Computed values

compound; symmetry; functional; average volume per atom [Å³ per atom]; measured
WMn₂B₄; Immm; DFT (PBEsol); 8.3; -
samarium orthoantimonate; P1̄; r2SCANh; 12.9; -
Rh2TeO6; P42/mnm; r2SCAN meta-GGA; 10.9; -
Zn₂AsI; I4̄2d; HSE06 hybrid DFT; 28.0; -
MgMnSi; P4/nmm; r2SCAN meta-GGA; 16.7; -
Sr4Se3; R-3m; r2SCAN meta-GGA; 34.9; -
antiperovskite Ba₃SnO; Pm3̄m; r2SCAN+rVV10; 32.1; volume = 32.34 Å³/atom (diffraction)
Fe₂Co₅Ge; Pbam; r2SCAN meta-GGA; 11.4; -
Y2MoRu3; R-3m; r2SCAN+rVV10; 18.0; -
HgCd₂O₃; R3̄m; r2SCAN meta-GGA; 15.1; -
samarium scandate; Pnma; PBE0; 12.6; volume = 12.70 Å³/atom (diffraction)
AgGaSeS; I2₁2₁2₁; HSE06 hybrid DFT; 23.4; -
CuNi2Mn3(PO4)6; R3; r2SCAN meta-GGA; 11.3; -
Sr₄Pd₅Zn₃; P6̄m2; r2SCAN meta-GGA; 23.9; -
RbMoSbO₆; Ima2; r2SCAN meta-GGA; 15.3; -
InAsSe; Pnma; r2SCAN+rVV10; 28.7; -
Cu₃VTe₃Se; R3m; HSE06 hybrid DFT; 25.7; -
Ca₄Bi₂O₉; P3̄c1; r2SCAN meta-GGA; 14.4; -
MgHf4N5; C2/m; r2SCAN meta-GGA; 11.3; -
SbAsSe3; Pnma; HSE06+D3; 24.2; -
CaAuP; P63/mmc; r2SCAN meta-GGA; 20.8; volume = 20.47 Å³/atom (diffraction)
CaAg₆Al₆; Immm; r2SCAN meta-GGA; 17.6; -
B1 ytterbium telluride; -; r2SCAN meta-GGA; 30.9; volume = 32.25 Å³/atom (diffraction)
NaSr₂Au₄; P1̄; r2SCAN meta-GGA; 25.2; -
Tb₃ReB₇; Cmcm; r2SCAN meta-GGA; 12.0; -
pyrochlore yttrium dititanate; Fd3̄m; r2SCAN meta-GGA; 11.7; volume = 11.70 Å³/atom (293 K, diffraction)
AgSn2Te3; Immm; r2SCAN meta-GGA; 29.2; -
NdNiPt₂Si; P4mm; r2SCAN meta-GGA; 17.0; -
CuGeAsSe; Pmn21; HSE06 hybrid DFT; 21.9; -
Ni7Ge4; Imm2; r2SCAN meta-GGA; 12.0; -
MnPt12In3; P4/mmm; r2SCAN meta-GGA; 15.9; -
YTi₂O₅; Pmn2₁; r2SCAN+U; 12.8; -